Calculated properties

Crystal & Symmetry & Case & Theory & Result & observed \\
\hline
InGaBi$_{2}$ & - & (001)-cut slab, about 15 Å thick & DFT-PBE & lattice constant a 4.857 Å; mean distance to the nearest neighbour 3.044 Å; height between the outermost atoms 13.50 Å & - \\
trigonal Cd$_{6}$SSe$_{3}$Te$_{2}$ & P3m1 & P atom occupying a Te lattice site (site 2 of 2), 1 in 6 & DFT (r2SCAN) & lattice constant a 4.364 Å; lattice constant c 21.61 Å; mean distance from the doped site to its 4 nearest neighbours 2.496 Å; change in volume per atom -2.114 % & - \\
SnGe2SSe2 & P3m1 & - & DFT-PBEsol & lattice constant a 3.949 Å; lattice constant c 9.977 Å & - \\
epsilon-indium monoselenide & - & - & PBE+D3(BJ) & lattice constant a 4.024 Å; lattice constant c 16.56 Å & a = 4.005, c = 16.64 Å (X-ray diffraction) \\
orthorhombic Ga$_{5}$P$_{4}$As & Imm2 & - & DFT-PBE & lattice constant a 3.928 Å; lattice constant b 19.63 Å; lattice constant c 5.547 Å & - \\
monoclinic MgZn$_{3}$O$_{4}$ & Pm & N atom occupying an O lattice site (site 4 of 4), 12.5% N & DFT-PBE & lattice constant a 5.282 Å; lattice constant b 3.307 Å; lattice constant c 5.653 Å; mean distance from the doped site to its 4 nearest neighbours 1.988 Å; change in volume per atom 0.395 % & - \\
rhombohedral zinc metasilicate & R32 & - & DFT-PBEsol & lattice constant a 4.917 Å; lattice constant c 12.77 Å & - \\
KWN2F & Pmmm & O substituting for F, 1 in 6 & DFT (LDA) & lattice constant a 3.900 Å; lattice constant b 3.909 Å; lattice constant c 4.159 Å; mean distance from the doped site to its 2 nearest neighbours 1.884 Å; change in volume per atom -0.263 % & - \\
tetragonal LaIrSi$_{3}$ & I4mm & Al atom occupying a Si lattice site (5-fold site), 16.7% Al & DFT-PBE & lattice constant a 4.332 Å; lattice constant c 9.948 Å; mean distance from the doped site to its 5 nearest neighbours 2.643 Å; change in volume per atom 1.769 % & - \\
TaMo & Cmmm & - & DFT-PBEsol & lattice constant a 3.199 Å; lattice constant b 4.610 Å; lattice constant c 4.437 Å & - \\
dyscrasite (Ag$_{3}$Sb) & Pmm2 & Zn atom occupying an Ag lattice site (site 3 of 3), 16.7% Zn & DFT (r2SCAN) & lattice constant a 3.349 Å; lattice constant b 4.546 Å; lattice constant c 5.167 Å; mean distance from the doped site to its 12 nearest neighbours 3.009 Å; change in volume per atom -0.117 % & - \\
MgTiCu2 & P4/mmm & Ta substituting for Ti, 25% Ta & DFT-PBE & lattice constant a 3.090 Å; lattice constant c 6.404 Å; mean distance from the doped site to its 8 nearest neighbours 2.668 Å; change in volume per atom 0.177 % & - \\